DFT results

According to GW (G₀W₀@PBE), tetragonal HfO2 has a theoretical energy band gap of 6.25 eV. As measured, HfO2 (phase not stated) has a band gap of 5.55 eV.
According to GGA-PBEsol, tetragonal MoGe2 (-1% biaxial strain in the (001) plane) (remark: without LO-TO splitting) has an ω_max(Γ) of 265 cm⁻¹.
At the GGA-PBE level, NdCr4C4 (space group P4_2/nmc, no. 137) shows a cell volume per atom of 10.1 Å³ per atom.
According to GGA-PBE, K2NaScF6 (space group P4/mmm, no. 123) has a unit-cell parameter a of 6.132 angstrom, a length of lattice vector c of 4.280 angstrom, a volumetric mass density of 2.684 g/cc, a mean distance to the closest neighbouring atom of 2.248 angstrom, a distance from scandium to the closest atom in its first coordination shell of 1.991 angstrom and a longest Sc–neighbour distance in the first coordination sphere of 2.140 angstrom.
At the GGA-PBEsol level, ScCu2InO4 (space group C2/m, no. 12) (remark: without LO-TO splitting) shows an ω_max(Γ) of 676 cm⁻¹.
According to GGA-PBE, WMoN2 (space group C2/m, no. 12) (-1% uniaxial strain along [010]) (remark: doubtful: the average over energy may be far from the value at the Fermi level itself, and can even change the other way) has a density of states N(E) averaged over approximately E_F ± 0.4 eV of 0.458 states/eV per atom.
At the DFT-LDA level, Ti2SiGe (space group Pmma, no. 51) shows a bulk modulus K of 125 GPa.
At the SevenNet-0 (machine-learned potential) level, V4GaTe8 (space group F-43m, no. 216) (remark: without LO-TO splitting) shows an ω_max(Γ) of 209 cm⁻¹.
According to MACE-MPA-0 (machine-learned potential), Mo2Ni (space group Fm-3m, no. 225) has a lowest optical-branch frequency at the BZ center (negative for an imaginary mode) of 130.1 cm⁻¹.
According to r2SCAN meta-GGA, WSiC2 (space group Cm, no. 8) (-0.5% uniaxial strain along [100]) (remark: doubtful: the average over energy may be far from the value at the Fermi level itself, and can even change the other way) has a density of states N(E) averaged over approximately E_F ± 0.4 eV of 0.323 states/eV per atom.
According to r2SCANh+D4+SOC, rock-salt CaS has a theoretical energy band gap of 3.43 eV. When CaS (Fm-3m) is measured, the band gap is 4.41 eV.
According to PBE+D3(BJ), β-GaS (started as P63/mmc) has a cell volume per atom of 21.6 Å³ per atom. As measured, GaS (P63/mmc) has a volume of 21.57 Å³/atom (diffraction).
At the GGA-PBEsol level, Ag5Ge2 (space group R-3m, no. 166) shows a cell volume per atom of 17.8 Å³ per atom.
According to PW91, TaNbV2O10 (space group Amm2) has a cell volume per atom of 15.8 Å³ per atom.
At the CHGNet 0.3.0 (machine-learned potential) level, Sn6O (space group P-31m, no. 162) (remark: without LO-TO splitting) shows an ω_max(Γ) of 123 cm⁻¹.
At the GGA-PBEsol level, K2CoSe2 (space group Ibam, no. 72) (spins ferromagnetic) shows a formation energy from the elements of -0.70 eV per atom.
At the optB86b-vdW level, Al4As3N (space group P-43m, no. 215) (on the lattice of Ga4As3N) shows a theoretical energy band gap of 0.00 eV.
At the GGA-PBEsol level, PbSiS4 (space group I-4, no. 82) shows an effective mass of electrons of 0.59 m_e.
At the r2SCAN meta-GGA level, CuZnH2 (space group P4/mmm, no. 123) shows a volumetric mass density of 6.329 g/cc, a mean distance to the closest neighbouring atom of 1.916 angstrom, a unit-cell parameter a of 3.619 angstrom, a length of lattice vector c of 2.624 angstrom and an average Cu-site bond length (8 nearest neighbors) of 2.235 angstrom.
At the PET-OMat-S+D3(BJ) (machine-learned potential) level, Al4TeSeS2 (space group P3m1, no. 156) shows a cell volume per atom of 24.1 Å³ per atom.
At the GGA-PBEsol level, Li16Ta2As8O (space group R-3, no. 148) shows a cell volume per atom of 17.1 Å³ per atom.
At the GLLB-SC level, Sr3CdF8 (space group Pm-3m) shows an effective mass of electrons of 0.87 m_e.
According to GGA-PBE, Cs2BaSi4 (space group Ima2, no. 46) (remark: doubtful) has a hole effective mass m_h* harmonically averaged over directions of 1.339 m_e.
At the GGA-PBE level, a sheet of WSSe shows a unit-cell parameter a of 3.251 angstrom, a mean distance to the closest neighbouring atom of 2.466 angstrom, a vertical height h between the lowest and highest atoms of 3.254 angstrom, a distance from selenium to the closest atom in its first coordination shell of 2.542 angstrom and a longest Se–neighbour distance in the first coordination sphere of 2.542 angstrom.